First-principles data

formula & space group & case & method & remark & result & experimental value \\
\hline
reidite (ZrSiO4) & I41/a & Ir substituting for Si, 25% Ir & HSE06 hybrid DFT & doubtful & calculated maximum bandgap in the neighbourhood of the Fermi energy 1.756 eV & undoped ZrSiO4 (I41/amd): band gap = 7.1 eV (estimate from synchrotron-excited luminescence spectra) \\
AgScP2O7 & C2, #5 & arsenic atom occupying a phosphorus lattice site (AsP), 1 out of 6 & r2SCAN meta-GGA & - & calculated maximum bandgap in the neighbourhood of the Fermi energy 3.177 eV; calculated occupied-unoccupied gap 3.177 eV & - \\
RbICl & P-1 & - & TPSSh & - & calculated maximum bandgap in the neighbourhood of the Fermi energy 2.829 eV; calculated occupied-unoccupied gap 2.829 eV & - \\
Bi2Au3KRb2 & R-3m, #166 & neutral native gold interstitial (Au_i), 32 atoms/cell & HSE06 hybrid DFT & - & calculated maximum bandgap in the neighbourhood of the Fermi energy 0.394 eV; calculated occupied-unoccupied gap 0.000 eV & - \\